First-principles data

Sc2InN3 (space group P-3m1) was studied in DFT (PBEsol), where its shear modulus (Hill average) equals 125.2 GPa, its Young's modulus (Hill average) equals 311.4 GPa, its elastic constant C11 equals 402.4 GPa, its elastic constant C12 equals 112.0 GPa and its elastic constant C13 equals 101.7 GPa.

Within PET-OMat-S (machine-learned potential), TaMnC (space group I-4m2) (remark: not the ground state) is found to have a shear modulus (Hill average) of 63.78 GPa, a Young's modulus (Hill average) of 157.7 GPa, an elastic constant C11 of 343.3 GPa, an elastic constant C12 of 108.3 GPa, an elastic constant C13 of 23.45 GPa and an elastic constant C33 of 98.02 GPa.

Ni₂PtCoMo₄ (space group P4/mmm) was studied in MACE-MPA-0 (machine-learned potential), where its shear modulus (Hill average) equals 93.59 GPa, its Young's modulus (Hill average) equals 250.5 GPa, its elastic constant C11 equals 330.3 GPa, its elastic constant C12 equals 241.3 GPa, its elastic constant C13 equals 196.6 GPa and its elastic constant C33 equals 391.6 GPa.

MoAl3 (space group I4/mmm) was studied in EAM (force field) (remark: doubtful: it relaxed to a cell whose proportions differ from the given one's by over 8%), where its shear modulus (Hill average) equals 20.03 GPa, its Young's modulus (Hill average) equals 53.50 GPa, its elastic constant C11 equals 75.52 GPa, its elastic constant C12 equals 47.48 GPa, its elastic constant C13 equals 44.50 GPa and its elastic constant C33 equals 66.29 GPa.

SiSSe (space group P3m1) was studied in MACE-MPA-0+D3(BJ) (machine-learned potential), where its shear modulus (Hill average) equals 21.73 GPa, its Young's modulus (Hill average) equals 56.61 GPa, its elastic constant C11 equals 158.6 GPa, its elastic constant C12 equals 56.75 GPa, its elastic constant C13 equals 9.51 GPa and its elastic constant C33 equals 49.56 GPa.

Ag₇Li (space group Fm3̄m) was studied in MACE-MPA-0 (machine-learned potential), where its shear modulus (Hill average) equals 24.98 GPa, its Young's modulus (Hill average) equals 67.27 GPa, its elastic constant C11 equals 89.39 GPa, its elastic constant C12 equals 64.97 GPa and its elastic constant C44 equals 40.18 GPa.

Cd4GeSiO8 (space group P3m1) was studied in SevenNet-l3i5 (machine-learned potential), where its shear modulus (Hill average) equals 21.87 GPa, its Young's modulus (Hill average) equals 60.87 GPa, its elastic constant C11 equals 101.2 GPa, its elastic constant C12 equals 79.90 GPa, its elastic constant C13 equals 77.22 GPa and its elastic constant C33 equals 214.5 GPa.

Within PET-OMat-S (machine-learned potential), rock-salt BaS is found to have a shear modulus (Hill average) of 24.15 GPa, a Young's modulus (Hill average) of 60.67 GPa, an elastic constant C11 of 89.74 GPa, an elastic constant C12 of 17.39 GPa, an elastic constant C44 of 18.32 GPa and a Poisson's ratio (Hill average) of 0.256.

Ti (space group P6/mmm) was studied in GFN1-xTB (tight binding), where its shear modulus (Hill average) equals 40.62 GPa, its Young's modulus (Hill average) equals 111.3 GPa, its elastic constant C11 equals 235.3 GPa, its elastic constant C12 equals 130.8 GPa, its elastic constant C13 equals 78.25 GPa and its elastic constant C33 equals 241.5 GPa. In the lab, it shows a shear modulus of 60 GPa (polycrystal, resonant ultrasound), a Young's modulus of 152 GPa (polycrystal, resonant ultrasound), a C11 of 178.9 GPa (300 K, measured polycrystal stiffness), a C12 of 90.2 GPa (300 K, measured polycrystal stiffness), a C13 of 60.8 GPa (300 K, measured polycrystal stiffness) and a C33 of 228.4 GPa (300 K, measured polycrystal stiffness).

Within MACE-MPA-0 (machine-learned potential), ordered Ge₀.₅Si₂Sn₀.₅C₂ (space group P3m1) (remark: doubtful: it relaxed to a cell whose proportions differ from the given one's by over 8%) is found to have a shear modulus (Hill average) of 53.49 GPa, a Young's modulus (Hill average) of 141.0 GPa, an elastic constant C11 of 236.3 GPa, an elastic constant C12 of 78.42 GPa, an elastic constant C13 of 97.26 GPa and an elastic constant C33 of 159.4 GPa.

ordered Ga₀.₅Al₀.₅As₀.₅Sb₀.₅ (space group P3m1) was studied in SevenNet-0+D3(BJ) (machine-learned potential), where its shear modulus (Hill average) equals 19.55 GPa, its Young's modulus (Hill average) equals 52.54 GPa, its elastic constant C11 equals 85.88 GPa, its elastic constant C12 equals 42.55 GPa, its elastic constant C13 equals 38.10 GPa and its elastic constant C33 equals 95.78 GPa.

Cd2ZnSe3 (space group I-4m2) was studied in SevenNet-l3i5 (machine-learned potential), where its shear modulus (Hill average) equals 16.07 GPa, its Young's modulus (Hill average) equals 43.39 GPa, its elastic constant C11 equals 74.41 GPa, its elastic constant C12 equals 27.82 GPa, its elastic constant C13 equals 41.83 GPa and its elastic constant C33 equals 62.05 GPa.

GaBP₂ (space group R3m) (lattice parameters set to AlBP₂ values) was studied in DFT (PBEsol), where its shear modulus (Hill average) equals 79.30 GPa, its Young's modulus (Hill average) equals 189.8 GPa, its elastic constant C11 equals 207.2 GPa, its elastic constant C12 equals 47.81 GPa and its elastic constant C13 equals 41.87 GPa.

Within PET-OMAD-S (machine-learned potential), ordered Zr₀.₂₅Ti₀.₇₅Si (space group Pmmm) is found to have a shear modulus (Hill average) of 41.00 GPa, a Young's modulus (Hill average) of 111.0 GPa, a Poisson's ratio (Hill average) of 0.354, a longitudinal speed of sound in a polycrystal of 6.140 km/s, a transverse speed of sound in a polycrystal of 2.919 km/s and an elastic Debye temperature of 396.6 K.

WAlGaO₆ (space group P4̄2₁m) was studied in PET-MAD-S 1.6 (machine-learned potential), where its shear modulus (Hill average) equals 124.5 GPa, its Young's modulus (Hill average) equals 314.7 GPa, its elastic constant C11 equals 308.5 GPa, its elastic constant C12 equals 179.4 GPa, its elastic constant C13 equals 145.0 GPa and its elastic constant C33 equals 462.8 GPa.

Within PET-OMAD-S (machine-learned potential), In₂LaN₃ (space group P3̄m1) is found to have a shear modulus (Hill average) of 96.87 GPa, a Young's modulus (Hill average) of 238.9 GPa, an elastic constant C11 of 298.8 GPa, an elastic constant C12 of 101.5 GPa, an elastic constant C13 of 36.77 GPa and an elastic constant C33 of 394.9 GPa.

Co₂PdFe (space group P4/mmm) was studied in EAM (force field), where its shear modulus (Hill average) equals 54.10 GPa, its Young's modulus (Hill average) equals 146.4 GPa, its elastic constant C11 equals 200.6 GPa, its elastic constant C12 equals 149.2 GPa, its elastic constant C13 equals 147.8 GPa and its elastic constant C33 equals 200.9 GPa.

Within PET-OMat-S (machine-learned potential), ErSc (space group P-6m2) is found to have a shear modulus (Hill average) of 27.25 GPa, a Young's modulus (Hill average) of 67.44 GPa, an elastic constant C11 of 77.83 GPa, an elastic constant C12 of 28.07 GPa, an elastic constant C13 of 21.15 GPa and an elastic constant C33 of 89.14 GPa.

Within DFT (PBE), LiScBi2O7 (space group C2) is found to have a shear modulus (Hill average) of 35.06 GPa, a Young's modulus (Hill average) of 91.57 GPa, a Poisson's ratio (Hill average) of 0.306, a longitudinal speed of sound in a polycrystal of 4.463 km/s and a transverse speed of sound in a polycrystal of 2.361 km/s.

Within DFT (PBE), GeHf5N8 (space group Pm) is found to have a shear modulus (Hill average) of 45.08 GPa, a Young's modulus (Hill average) of 120.3 GPa, a Poisson's ratio (Hill average) of 0.334, a longitudinal speed of sound in a polycrystal of 4.698 km/s and a transverse speed of sound in a polycrystal of 2.346 km/s.

AgSbS₂ (space group R3m) was studied in PET-OMat-S (machine-learned potential), where its shear modulus (Hill average) equals 9.99 GPa, its Young's modulus (Hill average) equals 28.23 GPa, its elastic constant C11 equals 70.49 GPa, its elastic constant C12 equals 33.73 GPa, its elastic constant C13 equals 46.49 GPa and its elastic constant C33 equals 118.8 GPa.

AlGaFePd (space group P4mm) was studied in SevenNet-l3i5 (machine-learned potential), where its shear modulus (Hill average) equals 56.29 GPa, its Young's modulus (Hill average) equals 154.7 GPa, its elastic constant C11 equals 262.1 GPa, its elastic constant C12 equals 168.5 GPa, its elastic constant C13 equals 185.3 GPa and its elastic constant C33 equals 244.1 GPa.

CuMgSrAs₂ (space group P3m1) was studied in MACE-MPA-0 (machine-learned potential), where its shear modulus (Hill average) equals 25.66 GPa, its Young's modulus (Hill average) equals 65.54 GPa, its elastic constant C11 equals 80.27 GPa, its elastic constant C12 equals 32.06 GPa, its elastic constant C13 equals 32.53 GPa and its elastic constant C33 equals 86.05 GPa.

Cr₂MgTe₄ (space group Fd3̄m) (pressure: 5 GPa) was studied in CHGNet 0.3.0 (machine-learned potential), where its shear modulus (Hill average) equals 2.96 GPa, its Young's modulus (Hill average) equals 8.81 GPa, its elastic constant C11 equals 113.9 GPa, its elastic constant C12 equals 112.6 GPa, its elastic constant C44 equals 7.08 GPa and its Poisson's ratio (Hill average) equals 0.487.